- VFeP (P63/mmc): HSE12 bulk modulus K 262 GPa
- tetradymite-type Sb2SeTe2 (R-3m): GW (G0W0@HSE06) calculated band gap Eg 0.38 eV [experiment: band gap = 0.34 eV (296 K, optical transmission)]
- TiVSi2 (P2/m): r²SCAN a-axis length 2.732 Å, b 3.689 Å, unit-cell parameter c 5.534 Å, D_calc 4.711 g/cm^3, ⟨dNN⟩ 2.517 Å, conventional-cell β 101.7 deg
- Sn2Pt2S7Te (Cm): PET-MAD-S 1.6 (machine-learned potential) VRH shear modulus G 26.77 GPa, Young's modulus E in the Hill approximation 67.42 GPa, Voigt-Reuss-Hill Poisson ratio ν_VRH 0.260, vL (polycrystal) 3.765 km s⁻¹, vt (polycrystal) 2.146 km s⁻¹, Debye temperature from elastic constants 248.5 K
- PtAu4 (I4/m), -1.5% biaxial strain in the (100) plane: r²SCAN calculated band gap Eg 0.00 eV
- ordered Si0.75Ge0.25C (P-43m): RPA@r2SCAN mixing energy relative to SiC and GeC in the F-43m structure 2.696 meV per atom
- MgRh2In (P4/mmm): r²SCAN electronic density of states near the Fermi level (within about 0.2 eV) 0.334 states/eV per atom, average band velocity magnitude at EF 6.771 10⁵ m/s, direction-averaged ωp 5.474 eV, ħω_p,ab 5.452 eV, Drude plasma frequency for light polarized along c 5.519 eV, direction-averaged ρλ 12.62 10⁻¹⁶ Ω m²
- gallium(II) sulfide (R-3m): PET-OMat-S+D3(BJ) (machine-learned potential) cell volume per atom 21.5 Å3/atom [experiment: GaS (P63/mmc): volume = 21.57 Å³/atom (diffraction)]
- FrCsAgScCl6 (F-43m): PET-MAD-S 1.6 (machine-learned potential) vL (polycrystal) 3.433 km s⁻¹, vt (polycrystal) 1.894 km s⁻¹, Debye temperature from elastic constants 204.9 K
- orthorhombic BaNi2P4: r²SCAN dimensionless electron–phonon coupling λel-ph 0.272, electronic mean free path at T = 300 K 11.65 nm
- TiP-type hafnium phosphide: PET-MAD-S 1.6 (machine-learned potential) formation energy -1.43 eV/atom
- γ′-Ni3Al (Pm-3m), +1.2% biaxial strain in the (110) plane: SOGGA cell volume per atom 11.0 Å3/atom
- HgGa4P4Te (R3m), -2.4% biaxial strain in the (0001) plane: PET-OMat-S (machine-learned potential) E_strained − E_unstrained 10.88 meV per atom, mean in-plane stress σ∥ (positive = tensile) -3.196 GPa
- Sr2Cu2InSi (P4mm): r2SCAN+SOC cell volume per atom 24.0 Å3/atom
- ordered Sc0.8Ga0.2N (I4/m): r²SCAN lowest q = 0 optical phonon frequency ν_opt (minus sign if imaginary) 64.12 cm^-1
- KCuC2 (C2/m): r²SCAN one-third of the trace of the high-frequency dielectric tensor 3.794, mean long-wavelength refractive index 1.948
- In2S3 (C2/m), +1% biaxial strain in the (001) plane: LDA E_strained − E_unstrained 1.560 meV per atom, mean in-plane stress σ∥ (positive = tensile) 1.106 GPa
- HfNbMo (Imma): WC electronic density of states near the Fermi level (within about 0.2 eV) 1.020 states/eV per atom
- ZrAuIn2 (P4/mmm): optB88-vdW cell volume per atom 21.0 Å3/atom
- RuNi2Ag (R-3m): HSE lowest q = 0 optical phonon frequency ν_opt (minus sign if imaginary) 66.74 cm^-1
- HfMo3C4 (Cmmm): WC electronic density of states near the Fermi level (within about 0.2 eV) 0.543 states/eV per atom
- cubic zinc peroxide: DD-r2SCANH calculated band gap Eg 5.41 eV [experiment: ZnO2 (Pa-3): band gap = 4.6 eV (nanostructure, optical absorption)]
- MgMo2O4 (Fd-3m), at 9 GPa: PET-OMAD-S (machine-learned potential) (remark: without LO-TO splitting) highest optical phonon frequency at Γ 787 cm^-1
- Cr6MnCoSn4 (I4mm): N12 (remark: doubtful) electronic density of states near the Fermi level (within about 0.4 eV) 1.104 states/eV per atom, degree of spin polarisation around EF 10.66 %, largest local spin magnetic moment μ_spin 1.267 Bohr magnetons, mixing energy relative to Cr3MnSn2 and Cr3CoSn2 in the P4mm structure -6.848 meV per atom
- La8AgAuAl2 (I4/mmm), +4.5% shear strain between [100] and [001]: r²SCAN ⟨dNN⟩ 3.202 Å, shortest Ag–neighbor distance in the first coordination shell 3.211 Å, first-shell Ag bond distance (max.) 3.328 Å
- Zr3NiAgCuAl3 (P-6): r²SCAN electronic density of states near the Fermi level (within about 0.2 eV) 0.467 states/eV per atom
- Zr3C (Immm), on the lattice of Ti3C: HSE calculated band gap Eg 0.00 eV
- K2CaCl4 (C2/m), -1% biaxial strain in the (010) plane: r²SCAN first-shell K bond distance (max.) 3.597 Å, perpendicular strain ε⊥ along the (010) normal 0.633 %
- CaNb2O6 (C2/m), +0.5% biaxial strain in the (001) plane: r²SCAN (remark: without LO-TO splitting) highest optical phonon frequency at Γ 862 cm^-1 [experiment: unstrained CaNb2O6 (Pbcn): highest zone-centre phonon = 904 cm⁻¹ (powder, FT-Raman at room temperature)]
- ordered Cd0.8Zn0.2S0.2Te0.8 (R3m), -0.5% biaxial strain in the (11-20) plane: GGA-PBEsol calculated band gap Eg 0.30 eV
- BeCd3S2Te2 (R3m): r²SCAN harmonic average of the effective mass of holes over crystal directions 0.315 m₀
- ordered Mg0.5Cd0.5S (I41/amd): GGA-PBEsol calculated minimum direct energy gap 1.519 eV